Simulation summary

| compound | space group | functional | result | measured |
|---|---|---|---|---|
| NbW | No. 221 | r2SCAN meta-GGA | electron-phonon resistivity at 300 K 5 micro-ohm cm | - |
| AlB2-type LuB2 | P6/mmm | DFT (PBEsol) | a-axis lattice constant 3.216 Å; cell length c 3.657 Å; ρ$_{calc}$ 9.967 g/cc; average nearest-neighbour interatomic distance 2.106 Å; average nearest-neighbor distance around Lu (CN = 12) 2.606 Å | a = 3.239, c = 3.694 Å (hexagonal AlB2 type, powder XRD), density = 9.656 g/cm³ (X-ray density) |
| ordered Zr$_{0.75}$Ti$_{0.25}$N | No. 221 | DFT (PBE) | density of states within about 0.4 eV of the Fermi energy 0.397 states/eV per atom; mixing enthalpy with respect to Fm-3m TiN and Fm-3m ZrN 42.41 meV atom⁻¹ | - |
| Ga$_{3}$Pt$_{2}$ | No. 164 | r2SCAN meta-GGA | density of states within about 0.2 eV of the Fermi energy 0.227 states/eV per atom; unscreened plasma energy averaged over polarisation directions 5.452 eV; ab-plane unscreened plasma frequency 6.030 eV; unscreened plasma frequency along c 4.055 eV; ρ$_{0λ}$ averaged over transport directions 15.24 10⁻¹⁶ Ω m²; bulk resistivity × MFP, basal plane 12.65 10⁻¹⁶ Ω m² | - |